First-principles data

Measurements on CsCl (Pm-3m) find an ionisation energy of 7.71 eV (photoelectric threshold). GGA-PBEsol gives the (001) surface plane of beta-cesium chloride (3.5 Å thick layer) an IP of 5.68 eV.

GGA-PBEsol gives the (110) surface of rock-salt YN [Fm-3m] (6.9 Å film) an IP of 2.86 eV.

HSE06@PBE predicts that the (10-10) surface of 4H-SiC [P63mc] (5.4 Å film, hydrogen-capped) has an IP of 5.73 eV.

PBE+D3(BJ) gives the (110) surface plane of chalcopyrite copper aluminum telluride (10.8 Å thick layer) an IP of 5.00 eV.

HSE06@PBE predicts that the (010) surface plane of orthorhombic aluminium tantalate [Pbcn, orthorhombic] (11.3 Å thick layer) has an IP of 8.36 eV.

HSE06@PBE predicts that the (010) surface plane of orthorhombic GeSiO$_{4}$ [Cmmm, orthorhombic] (12.3 Å thick layer) has an IP of 9.13 eV.

GGA-PBE predicts that the (11-20) surface of PbSnSeTe [R3m] (8.8 Å film) has an IP of 4.54 eV.

DFT-LDA predicts that the (11$\bar{2}$0) surface plane of rhombohedral AlScN$_{2}$ [R$\bar{3}$m, rhombohedral] (4.5 Å thick layer) has an IP of 3.88 eV.

GGA-PBE gives a two-dimensional structure of hexagonal boron nitride [P$\bar{6}$m2, hexagonal] (4-layer) (remark: doubtful) an IP of 5.86 eV.

HSE06@PBE gives the (0001) surface plane of rhombohedral yttria [R$\bar{3}$c, rhombohedral] (15.2 Å thick layer) an IP of 4.71 eV.

rev-vdW-DF2 gives a two-dimensional structure of orthorhombic Sb$_{4}$S$_{3}$Se$_{3}$ [Pmc2$_{1}$, orthorhombic] (2-layer) (remark: doubtful) an IP of 5.45 eV.

MS2 gives the (110) surface of Pb2SSe [P4/mmm] (12.0 Å film) an IP of 4.54 eV.

GGA-PBEsol predicts that the (010) surface of YSc2N3 [Immm] (6.9 Å film) has an IP of 3.37 eV.

HSE06@PBE gives the (001) surface plane of orthorhombic hafnia [Pbca, orthorhombic] (10.1 Å thick layer) an IP of 8.36 eV.

When CdSe (wurtzite, P63mc) is measured, the ionisation energy is 6.62 eV (photothreshold). GGA-PBE gives the (11$\bar{2}$0) surface plane of wurtzite cadmium selenide [P6$_{3}$mc, hexagonal] (8.6 Å thick layer) an IP of 5.81 eV.

GGA-PBE gives the (11$\bar{2}$0) surface plane of rhombohedral sodium bismuth sulfide [R$\bar{3}$m, rhombohedral] (4.1 Å thick layer) an IP of 4.94 eV.

Experiment gives Ge2SSe (alloy, Pnma) an ionisation energy of 5.6 eV (XPS). DFT-LDA gives a two-dimensional structure of monoclinic Ge$_{2}$SSe [P2$_{1}$/m, monoclinic] (2-layer) an IP of 4.94 eV.

DFT-LDA predicts that the (11$\bar{2}$0) surface plane of rhombohedral AlGaAsSb [R3m, rhombohedral] (10.6 Å thick layer) has an IP of 5.07 eV.

PBE+D3(BJ) gives a two-dimensional structure of hexagonal hafnium diselenide [P6$_{3}$/mmc, hexagonal] (3-layer) an IP of 5.89 eV.

r2SCAN+rVV10 gives a two-dimensional structure of rhombohedral In$_{2}$SeS [R3m, rhombohedral] (2-layer) (remark: doubtful) an IP of 6.27 eV.

Experimentally, AlN (P63mc) has an ionisation energy of 9.5 eV (air-exposed epitaxial film, unchanged after sputter and anneal, synchrotron ARUPS). PBE+D3(BJ) gives the (10$\bar{1}$0) surface plane of 2H-aluminum nitride (10.7 Å thick layer) an IP of 5.60 eV.

HSE06@PBE predicts that the (11$\bar{2}$0) surface plane of rhombohedral MgBaC$_{2}$O$_{6}$ [R$\bar{3}$m, rhombohedral] (5.0 Å thick layer) has an IP of 7.86 eV.

r²SCAN predicts that the (11-20) surface of In3NP2 [P3m1] (7.9 Å film) has an IP of 5.40 eV.

In the lab, TiO2 (P42/mnm) shows an ionisation energy of 7.36 eV (single crystal, (001) face, photoelectron spectroscopy). DFT-LDA gives the (001) surface plane of orthorhombic titania [Pnma, orthorhombic] (18.1 Å thick layer) an IP of 6.82 eV.

HSE gives the (010) surface plane of monoclinic SnGeTe$_{2}$ [Cm, monoclinic] (6.4 Å thick layer) an IP of 4.68 eV.

GGA-PBEsol predicts that the (100) surface plane of orthorhombic BiSbSe$_{3}$ [Pnma, orthorhombic] (5.8 Å thick layer) has an IP of 5.34 eV.

DFT-LDA gives the (110) surface plane of orthorhombic LaSO [Cmce, orthorhombic] (10.9 Å thick layer) an IP of 3.53 eV.

SCAN gives the (10-10) surface of InAlS3 [R-3] (7.3 Å film) an IP of 6.68 eV.

GGA-PBE gives the (100) surface plane of orthorhombic Ga$_{5}$P$_{4}$As [Imm2, orthorhombic] (7.9 Å thick layer) an IP of 5.28 eV.

Experiment gives PbTe (Fm-3m) an ionisation energy of 5 eV (photoemission threshold). HSE06@PBE predicts that the (001) surface of rock-salt PbTe [Fm-3m] (9.6 Å film) has an IP of 4.65 eV.

DFT-LDA gives the (010) surface plane of monoclinic TlBS$_{3}$ [P2$_{1}$/c, monoclinic] (17.6 Å thick layer) an IP of 4.90 eV.

DFT-LDA predicts that the (010) surface plane of orthorhombic cadmium antimonide [Pbca, orthorhombic] (12.2 Å thick layer) has an IP of 4.59 eV.